Calculated properties

| formula | space group | system | theory | remark | result | experimental value |
|---|---|---|---|---|---|---|
| Sc2IrCo | Fm-3m | - | vdW-DF-cx | - | magnetization M 0.0 μ_B/atom | - |
| H | Pa-3 | at 1 GPa | rVV10 | without LO-TO splitting | highest-frequency Γ mode without LO–TO splitting 4345 cm⁻¹ | H2 (P63/mmc) at ambient pressure: highest zone-centre phonon = 4150 cm⁻¹ (coherent Raman spectroscopy of the Q1(0) vibron) |
| MoSi2-type PdTi2 | I4/mmm | +0.75% biaxial strain in the (110) plane | DFT (PBEsol) | - | N(E) within ~0.2 eV of E_F 0.630 states/eV per atom; mean magnitude of the group velocity on the Fermi surface 4.101 10⁵ m/s; elastic strain energy 1.353 meV atom⁻¹; avg. in-plane stress (+ = tension) 1.781 GPa | - |
| MgRh3B (magnesium rhodium boride) | Pm-3m | - | vdW-DF3-opt1 | - | volume per atom 13 Å³/atom | - |
| TiNbAlC (titanium niobium aluminum carbide) | P63mc | - | PET-OMAD-S (machine-learned potential) | - | Voigt–Reuss–Hill shear modulus 107.9 GPa; Young's modulus E in the Hill approximation 260.2 GPa; relative energy E_rel (reference: P-6m2 structure) -3.30 meV atom⁻¹; Poisson's ratio (Voigt–Reuss–Hill average) 0.206; isotropic aggregate V_P 7.370 km/s; transverse acoustic velocity v_T in polycrystalline form 4.486 km/s | - |
| intermetallic FeNi4 | Immm | -1.5% biaxial strain in the (100) plane | HSE06 hybrid DFT | - | calculated electronic band gap 0.0 eV | - |
| Mg4SnTe5 (magnesium tin telluride) | I4/mmm | - | MACE-MPA-0 (machine-learned potential) | without LO-TO splitting | highest-frequency Γ mode without LO–TO splitting 181 cm⁻¹ | - |
| WAuSe4 | P2/m | - | HSE03 | - | volume per atom 24 Å³/atom | - |
| Be3HgS3Se | R3m | +2% uniaxial strain along [11-20] | vdW-DF2 | - | volume per atom 19 Å³/atom | - |
| intermetallic TaMo4W | Amm2 | - | HSE06 hybrid DFT | - | N(E) within ~0.4 eV of E_F 0.393 states/eV per atom; highest Γ-point phonon frequency of the simulation cell 260.8 cm⁻¹; ΔE_mix vs. Cmmm Ta5W and Cmmm Mo5W -97.47 meV atom⁻¹ | - |
| Ca2Pd3Si | R-3m | +1% biaxial strain in the (11-20) plane | r2SCAN meta-GGA | without LO-TO splitting | highest-frequency Γ mode without LO–TO splitting 258 cm⁻¹ | - |
| ordered PbGe0.4Si0.6 | R3m | on the lattice of Sn5Ge2Si3 | MS1 | doubtful | N(E) within ~0.2 eV of E_F 0.266 states/eV per atom | - |
| Ga2AlAs3 | C2221 | - | DFT (PBEsol) | - | calculated E_g (direct) 0.896 eV | - |
| Zr4TiIn | P4/mmm | - | HSE06 hybrid DFT | - | elastic stiffness coefficient c33 161.0 GPa; elastic stiffness coefficient c44 53.93 GPa; Poisson's ratio (Voigt–Reuss–Hill average) 0.286; isotropic aggregate V_P 4.918 km/s; transverse acoustic velocity v_T in polycrystalline form 2.691 km/s; Debye temperature from elastic constants 318.6 K | - |
| La3As2Bi | P-3m1 | - | r2SCAN meta-GGA | without LO-TO splitting | highest-frequency Γ mode without LO–TO splitting 176 cm⁻¹ | - |
| intermetallic Zn2Al | Fm-3m | - | r2SCAN meta-GGA | - | mass per unit volume 4.947 g cm⁻³; mean distance to the closest neighbouring atom 2.581 Å; a 5.961 Å; average distance from the Zn site to its 4 nearest neighbors 2.581 Å | - |
| Cd3HgSb4As4 | R3m | +4.5% biaxial strain in the (0001) plane | r²SCAN+D3(BJ)+SOC | - | N(E) within ~0.4 eV of E_F 0.387 states/eV per atom; avg. in-plane stress (+ = tension) 3.256 GPa | - |
| intermetallic Ti3TaIn2 | P4/mmm | - | DFT (PBEsol) | - | lowest Γ-point phonon frequency excluding acoustic modes (imaginary reported as negative) 95.32 cm⁻¹; phonon contribution to the basal-plane electrical resistivity at 300 K 24.30 μΩ-cm; e-ph resistivity at 300 K (I ∥ c) 186.2 μΩ-cm; λ 0.262; electronic mean free path ℓ at 300 K 5.858 nm | - |
| BaSr2As2 | P-3m1 | - | DFT (PBEsol) | - | mean long-wavelength refractive index 2.775 | - |
| Ag2AcBS4 | I222 | -2.4% uniaxial strain along [100] | r2SCAN meta-GGA | - | volume per atom 20 Å³/atom | - |
| MgVO3 | Cmcm | -3% uniaxial strain along [001], other dimensions held | HISS | - | highest spin moment of any atom 0.777 μ_B; elastic strain energy 10.66 meV atom⁻¹; applied uniaxial stress (σ > 0 for tension) -8.461 GPa | - |
| AgYSSe | Cmm2 | +1.5% uniaxial strain along [010] | r²SCAN+D3(BJ)-ATM | without LO-TO splitting | highest-frequency Γ mode without LO–TO splitting 306 cm⁻¹ | - |
| K2InBiCl6 (potassium indium bismuth chloride) | R3 | +3.38% shear strain between [11-20] and [0001] | PET-MAD-S 1.6 (machine-learned potential) | - | elastic strain energy 1.019 meV atom⁻¹; shear stress 0.270 GPa | - |
| Ag2NiSi (silver nickel silicide) | P63/mmc | - | r²SCAN+rVV10 | - | volume per atom 15 Å³/atom | - |